Crystal & Space group & Theory & Remark & Result & experimental value \\
\hline
BiCrF6 & R-3, No. 148 & r²SCAN & - & lattice constant c 14.62 Å; density 5.317 g/cm³; mean distance to the nearest neighbour 1.955 Å & - \\
AlGeZr & P-62m, No. 189 & PET-OMat-S (machine-learned potential) & - & formation energy -0.47 eV per atom & - \\
AlSi3W2 & P4mm, No. 99 & HSE06 & doubtful: it includes the strain energy of another functional's geometry & formation energy -0.31 eV per atom & - \\
GaZnZr & F-43m, No. 216 & PBEsol & - & elastic constant C44 49.84 GPa; Drude plasma energy (mean over directions) 4.347 eV; resistivity times mean free path, ρλ (mean over directions) 13.15 10⁻¹⁶ Ω m²; Poisson's ratio (Hill average) 0.306; longitudinal speed of sound in a polycrystal 4.961 km/s; transverse speed of sound in a polycrystal 2.621 km/s & - \\
ORb2 & P63/mmc, No. 194 & SCAN+rVV10 & doubtful: it relaxed to a cell whose proportions differ from the given one's by over 8% & volume 32.8 Å³ per atom & ORb2 (Fm-3m): volume 25.52 Å³/atom (diffraction) \\
LaNO2Ti & I212121, No. 24 & r2SCAN+D3(BJ) & - & formation energy -3.05 eV per atom & - \\
BiO2Sc2 & I4/mmm, No. 139 & HSE06 & - & volume 17.1 Å³ per atom & - \\
Ag2MgS4Si & I-4, No. 82 & EV93 & - & electron effective mass 0.29 electron masses & - \\